Crystal & Symmetry & Case & Functional & Remark & Result & experiment \\
\hline
CrCu$_{2}$Se$_{4}$ & I$\bar{4}$2m & +2% axial strain in the [001] direction & HSE06 hybrid DFT & - & theoretical lowest direct band-gap energy E$_{dir}$ 1.025 eV & - \\
B$_{4}$CCl$_{6}$O & R3m & 1.5 GPa & rVV10 & - & atomic volume 19.0 Å³ per atom & B4CCl6O (R3m) at ambient pressure: volume = 22.69 Å³/atom (292 K, diffraction) \\
AuNi$_{3}$SbSn$_{2}$ & Cm & ε$_{biax}$ = +1% in the (001) plane & MACE-MPA-0 (machine-learned potential) & - & strain-induced change in total energy 1.338 meV/atom; average in-plane normal stress (+ tensile, − compressive) 1.205 GPa & - \\
BiScSe$_{3}$ & P2$_{1}$/m & - & r2SCAN meta-GGA & - & bulk modulus K 29 GPa & - \\
tantalum monoarsenide & Fm$\bar{3}$m & - & DFT (PBEsol) & - & C$_{44}$ 11.31 GPa; Poisson's ratio (Voigt–Reuss–Hill average) 0.372 & - \\
Cd$_{5}$GaMn$_{2}$ & Pbam & fixed Mn$_{2}$Zn$_{5}$Ga cell & r2SCAN meta-GGA & - & DOS within ~0.4 eV of E$_{F}$ 0.368 states/eV per atom; degree of spin polarisation around E$_{F}$ -33.30 %; Voigt–Reuss–Hill shear modulus 85.30 GPa; Young's modulus E in the Hill approximation 231.4 GPa; largest atomic spin magnetic moment 3.217 Bohr magnetons; Poisson's ratio (Voigt–Reuss–Hill average) 0.357 & - \\
BaLi$_{4}$Sb$_{2}$ & R$\bar{3}$m & - & DFT (PBEsol) & - & effective mass of electrons 0.37 m_e & - \\
ZnPb4S4Se & P1 & - & r2SCAN meta-GGA & - & orientationally averaged effective hole mass (harmonic average) 0.359 m_e & - \\
Ga$_{2}$Ge$_{2}$H$_{12}$N$_{2}$ & P2$_{1}$/c & - & r2SCAN+rVV10 & - & density 2.472 g/cm3; average nearest-neighbor distance 1.373 Å; lattice parameter a 4.765 Å; lattice parameter b 7.406 Å; cell length c 13.01 Å; lattice angle β of the conventional cell 108.1 ° & - \\
Ag2Cu5 & I4/mmm & - & optB88-vdW & - & DOS within ~0.2 eV of E$_{F}$ 0.287 states/eV per atom & - \\
strontium orthovanadate & C2 & ε$_{biax}$ = -1.6% in the (001) plane & DFT (PBEsol) & - & strain-induced change in total energy 3.366 meV/atom; average in-plane normal stress (+ tensile, − compressive) -2.246 GPa & - \\
Hf2Zr2SSe7 & P3m1 & - & r2SCAN+rVV10 & - & effective mass of electrons 0.51 m_e & - \\
C$_{4}$MoSi$_{2}$Ti & P3m1 & - & MACE-MPA-0 (machine-learned potential) & without LO-TO splitting & maximum zone-center phonon frequency (no LO-TO splitting) 725 cm-1 & - \\
GaN$_{4}$ScY$_{2}$ & Cmmm & - & HSE06 hybrid DFT & - & theoretical lowest direct band-gap energy E$_{dir}$ 1.679 eV; orientationally averaged effective hole mass (harmonic average) 0.379 m_e & - \\
C$_{2}$PbSi & R3m & - & rev-vdW-DF2 & - & atomic volume 14.9 Å³ per atom & - \\
CdLaCuAsP & Cm & - & HSE06 hybrid DFT & - & theoretical bandgap energy 0.56 eV & - \\
Ni$_{4}$Pd$_{2}$ReZn & P$\bar{4}$m2 & - & MACE-MPA-0 (machine-learned potential) & - & lowest optical-branch frequency at the BZ center (negative for an imaginary mode) 106.1 cm-1 & - \\
AuPt$_{5}$ & P4/mmm & - & HSE03 & - & theoretical bandgap energy 0.00 eV & - \\
HfPt$_{2}$S$_{8}$Ti & P2/m & - & rev-vdW-DF2 & - & theoretical bandgap energy 0.50 eV & - \\
Hg$_{4}$Mg$_{2}$PbS$_{7}$ & R3m & - & DFT (PBEsol) & doubtful: the gap is so narrow that the bands may be inverted & effective mass of electrons 0.07 m_e & - \\
Ba$_{3}$In$_{2}$O$_{6}$ & I4/mmm & -0.75% axial strain in the [100] direction & r2SCAN meta-GGA & - & orientationally averaged effective hole mass (harmonic average) 0.925 m_e; strain-induced change in total energy 0.230 meV/atom; uniaxial normal stress (compression negative) -0.484 GPa & - \\
CoNiZr & Cmcm & - & EAM (force field) & without LO-TO splitting & maximum zone-center phonon frequency (no LO-TO splitting) 316 cm-1 & - \\
Al$_{3}$O$_{8}$ScZn$_{2}$ & Cm & - & r2SCAN meta-GGA & - & average nearest-neighbor distance at the 6-coordinate Sc site 2.136 Å & - \\
C2I4O2Pt2 & C2/c & -1.6% biaxial strain in the (010) plane & sX-LDA & - & theoretical lowest direct band-gap energy E$_{dir}$ 2.172 eV & - \\